First-principles data

At the hybrid DFT (HSE06) level, chromium ditelluride in No. 194 shows a calculated bandgap energy of 0.00 eV.
At the r2SCAN+rVV10 level, ThCs2Br2Cl4 in No. 12 shows a calculated bandgap energy of 4.83 eV.
At the DFT (r2SCAN) level, Sc2Mg3Al3 in Pm shows a calculated bandgap energy of 0.00 eV.
According to hybrid DFT (HSE06), Ba6RhTe2I3 in C2/m has a calculated bandgap energy of 0.00 eV.
At the DFT (r2SCAN) level, NiAgS4 in No. 13 shows a calculated bandgap energy of 0.00 eV.
According to hybrid DFT (HSE06), usovite-type V2CoCaBa2F14 has a calculated bandgap energy of 3.65 eV.
Measurements on BaTiO3 (P4mm) find a band gap of 3.2 eV. According to hybrid DFT (HSE06), BaTiO3 in Amm2 has a calculated bandgap energy of 3.75 eV.
At the hybrid DFT (HSE06) level, La8GeSe3S4 in No. 166 shows a calculated bandgap energy of 0.00 eV.
At the hybrid DFT (HSE06) level, ZnIrFeV in No. 216 shows a calculated bandgap energy of 0.00 eV.
At the hybrid DFT (HSE06) level, SrB4O6F2 in No. 2 shows a calculated bandgap energy of 7.77 eV.
At the hybrid DFT (HSE06) level, Ca6Ge2NF in No. 225 shows a calculated bandgap energy of 0.69 eV.
According to hybrid DFT (HSE06), CsKTiS3 in C2/c has a calculated bandgap energy of 2.37 eV.
According to GW (G0W0 from r2SCAN), SnP2Se3S3 in No. 146 has a calculated bandgap energy of 1.72 eV.
According to hybrid DFT (HSE06), C14H13N3O6 in No. 4 has a calculated bandgap energy of 3.01 eV.
According to hybrid DFT (HSE06), HgRu2O6 in P-31m has a calculated bandgap energy of 1.43 eV.
At the hybrid DFT (HSE06) level, scandium(III) telluride in No. 163 shows a calculated bandgap energy of 0.88 eV.